DFT results

1. InScAlN$_{3}$ (space group P3m1, No. 156): GGA-PBEsol hole effective mass m$_{h}$* harmonically averaged over directions 0.590 m_e
2. Ru$_{5}$Mo (space group P$\bar{3}$m1, No. 164): GGA-PBE atomic volume 14 Å^3/atom
3. SnGeSi$_{2}$O$_{8}$ (space group Pm, No. 6), +1% biaxial strain in the (001) plane: rigid-ion Morse (force field) strain-induced change in total energy 2.517 meV per atom, avg. in-plane stress (+ = tension) 4.238 GPa
4. MoTe$_{2}$, freestanding sheet: GGA-PBE ionization potential 4.9 eV
5. SnMoS$_{4}$, freestanding sheet: GGA-PBEsol average nearest-neighbor distance ⟨d$_{NN}$⟩ 2.438 Å, out-of-plane distance between the outermost atoms 3.117 Å, unit-cell edge length a 3.277 Å, unit-cell parameter b 6.212 Å, average Sn-site bond length (6 nearest neighbors) 2.634 Å
6. In$_{2}$ScAlN$_{4}$ (space group P3m1, No. 156): PET-MAD-S 1.6 (machine-learned potential) softest optical mode frequency at q = 0 (negative if unstable) 74.51 cm⁻¹
7. Ba$_{2}$ScBiO$_{6}$ (space group P4/mmm, No. 123): GGA-PBE ρ 6.698 g/cm3, average nearest-neighbor distance ⟨d$_{NN}$⟩ 2.272 Å, unit-cell edge length a 4.265 Å, c-axis length 8.512 Å, average Ba-site bond length (12 nearest neighbors) 3.018 Å
8. YScGaN$_{3}$ (space group Imm2, No. 44), on the lattice of YScAlN3: GGA-PBEsol hole effective mass m$_{h}$* harmonically averaged over directions 0.475 m_e
9. CuAu-type MgIn, +2% biaxial strain in the (110) plane, other dimensions held: GGA-PBE softest optical mode frequency at q = 0 (negative if unstable) 108.0 cm⁻¹
10. NbRuCoAl (space group P4mm, No. 99): GGA-PBE DOS within ~0.2 eV of E$_{F}$ 0.721 states/eV per atom, Fermi-surface average of v$_{F}$ 2.897 10⁵ m/s, Hill shear modulus 76.21 GPa, Hill-averaged Young's modulus 202.8 GPa, elastic stiffness constant C$_{11}$ 268.7 GPa, elastic stiffness constant C$_{12}$ 173.4 GPa
11. IrAg (space group P$\bar{6}$m2, No. 187): RPBE E$_{form}$ 0.4 eV atom⁻¹
12. W$_{3}$MoC$_{4}$ (space group Amm2, No. 38): LAK (remark: doubtful: it includes the strain energy of another functional's geometry) E$_{form}$ -0.1 eV atom⁻¹
13. Hf2TiSnS8, sheet: GGA-PBEsol (remark: doubtful: the differences between the cells may be largely numerical noise or rounding) hole effective mass m$_{h}$* harmonically averaged over directions 0.333 m_e
14. Ir2GaSb (space group P-6m2): GGA-PBE softest optical mode frequency at q = 0 (negative if unstable) 86.75 cm⁻¹
15. Sc2Al2Sn (space group P4/mbm): PET-OMat-S (machine-learned potential) softest optical mode frequency at q = 0 (negative if unstable) 57.59 cm⁻¹
16. WMoTe4 (space group P-6m2), at 4 GPa: r2SCAN+rVV10 calculated minimum direct band gap 1.008 eV
17. PdNiSi2 (space group P21/m): LDA DOS within ~0.2 eV of E$_{F}$ 0.323 states/eV per atom
18. layered perovskite Sr$_{2}$Nb$_{2}$O$_{7}$ (space group Cmc2$_{1}$, No. 36), -0.5% biaxial strain in the (100) plane: r²SCAN atomic volume 14 Å^3/atom; vs experimental value: unstrained Sr2Nb2O7 (Cmc21): volume 13.58 Å³/atom (diffraction)
19. CoZnTe$_{2}$ (space group P3m1, No. 156), -0.75% biaxial strain in the (11-20) plane: GGA-PBE lattice strain Δd/d$_{0}$ of the (11$\bar{2}$0) planes 0.667 %
20. TiPtSi$_{2}$ (space group P2$_{1}$/m, No. 11), +0.75% biaxial strain in the (001) plane: WC DOS within ~0.2 eV of E$_{F}$ 0.328 states/eV per atom, strain-induced change in total energy 1.268 meV per atom, avg. in-plane stress (+ = tension) 1.631 GPa
21. Ag2CuSn (space group P3m1), at 2.5 GPa: GGA-PBEsol atomic volume 17 Å^3/atom
22. CrFeO$_{3}$ (space group R3c, No. 161): SCAN magnetic moment per atom 0.0 Bohr magnetons per atom
23. Co (space group Fm-3m): r²SCAN DOS within ~0.2 eV of E$_{F}$ 0.647 states/eV per atom, Fermi-surface average of v$_{F}$ 5.378 10⁵ m/s, spin polarisation of the electronic states near the Fermi level -61.18 %, largest atomic spin magnetic moment 1.891 μ_B; vs experimental value: Co (cubic close-packed (fcc), nanocrystalline, Fm-3m): ordered moment 1.8 μB (film, 21.6 nm, for Co, 300 K, SQUID magnetometry)
24. EuPbS$_{2}$ (space group R$\bar{3}$m, No. 166), -4.5% biaxial strain in the (0001) plane, other dimensions held: r²SCAN largest atomic spin magnetic moment 6.514 μ_B